Simulation summary

r2SCAN meta-GGA gives Sc5Sb3N (P63/mcm) a bulk modulus −V(∂P/∂V) of 86.6 GPa. r2SCAN+rVV10 gives Cs3Ca2I2Br5 (I4/mmm) a bulk modulus −V(∂P/∂V) of 18.6 GPa. r2SCAN meta-GGA predicts that Ti3Al (Pmmn, #59) has a bulk modulus −V(∂P/∂V) of 105 GPa. Experimentally, Ti3Al (P63/mmc) has a bulk modulus of 113 GPa. r2SCAN meta-GGA gives ScVP (Pnma, #62) a bulk modulus −V(∂P/∂V) of 136 GPa. r2SCAN meta-GGA gives BaSr2 (Pnma, #62) a bulk modulus −V(∂P/∂V) of 10.6 GPa. r2SCAN meta-GGA predicts that Ba8PtIn2 (C2/m, #12) has a bulk modulus −V(∂P/∂V) of 11.0 GPa. r2SCAN meta-GGA predicts that CaNbO3 (R-3c, #167) has a bulk modulus −V(∂P/∂V) of 180 GPa. r2SCAN meta-GGA gives Y4GaS2 (Cmcm) a bulk modulus −V(∂P/∂V) of 78.0 GPa.